Calculated properties

tungsten monoboride in Pnma by DFT (r2SCAN) => volume 10.4 Å³/atom; vs experimental value: WB (I41/amd): volume 10.27 Å³/atom (diffraction)